DFT results

Ag2GeSTe2 (#8), Hg_Ag center, 1 out of 12 by HSE06 => ΔE_sub 0.38 eV
In5As2Sb3 (100) surface (#44), film thickness 9.0 Å by rMS-RPBEl (remark: doubtful: it includes the strain energy of another functional's geometry) => surface energy γ 0.34 J/m^2
Ru17PbB18 (R3m) by SCAN => DOS near EF (about ±0.4 eV) 0.300 states/eV per atom
Hf3AlC (#63) by r2SCAN => average volume per atom 17.3 Å^3/atom
Hf4C2SbAs (#187) by MVS => calculated bandgap energy 0.00 eV
V3W3N4 (110) surface (#99), film thickness 4.1 Å by rev-vdW-DF2 => WF 3.99 eV
Al2BP2As (I-4m2), (100) surface, 3.6 Å film by HSEsol => calculated minimum vertical band gap 2.434 eV
Li2TiN2 (11-20) surface (#164), film thickness 6.1 Å by HSE06 => ionization energy 4.34 eV
SnSe3 (P21/m), (010) surface, 8.2 Å film by PBEsol => surface energy γ 0.29 J/m^2
delta′-dititanium nitride (101) surface, film thickness 3.7 Å by PBEsol => DOS near EF (about ±0.2 eV) 1.341 states/eV per atom
A15 trivanadium silicide (#223) by r2SCAN => formation energy -0.51 eV per atom; vs measured: formation enthalpy -163.3 kJ/mol (powder, 298.15 K, fluorine bomb combustion calorimetry)
CaMgAu5 (#119) by HSE06 => calculated bandgap energy 0.00 eV
V5Ge (010) surface (#65), film thickness 6.1 Å by r2SCAN => calculated bandgap energy 0.00 eV
LiNbO3-type zinc metastannate (#161), Ge_O center, 1 out of 24 by HSE06 => calculated largest eigenvalue gap in the neighborhood of the Fermi level 1.616 eV, calculated HOMO-LUMO gap 1.103 eV; vs measured: undoped ZnSnO3 (R3c): band gap 3.4 eV
In4PAs2Sb (#82) by HSEsol+SOC => calculated largest eigenvalue gap in the neighborhood of the Fermi level 0.387 eV, calculated HOMO-LUMO gap 0.387 eV
BaSrCaFeO6 (#216), Mg_Ca center, 1 out of 4 by PBEsol => DOS near EF (about ±0.4 eV) 0.496 states/eV per atom, spin polarization near the Fermi level -38.27 %, total magnetization of the cell 16 μB, maximum local spin moment 2.187 μB